- MoWGe2Si2 [P4mm]: r2SCAN meta-GGA (remark: without LO-TO splitting) highest Γ-point phonon frequency 382 cm⁻¹
- Ag: PET-OMAD-S (machine-learned potential) G_Hill 40.62 GPa, E_VRH 108.8 GPa, elastic modulus C11 148.2 GPa, elastic modulus C12 94.60 GPa, elastic modulus C44 53.70 GPa, ν_VRH 0.339; vs measured: shear modulus = 30.3 GPa (293 K, isotropic aggregate), Young's modulus = 76 GPa (fcc, 293 K), C11 = 124 GPa (single crystal, 300 K), C12 = 93 GPa (cubic, single crystal, 298 K, adiabatic), C44 = 45.3 GPa (single crystal, 298 K), Poisson's ratio = 0.367 (293 K, isotropic aggregate)
- BiSnK [P6_3mc]: DFT-LDA elastic modulus C44 15.00 GPa, ν_VRH 0.264, longitudinal sound velocity vl (polycrystalline) 2.729 km/s, transverse sound velocity vt of the polycrystalline aggregate 1.545 km/s, Debye characteristic temperature from elastic data 155.3 K
- Mg4SiGe [P4/mmm]: HSE06 hybrid DFT theoretical energy gap 0.42 eV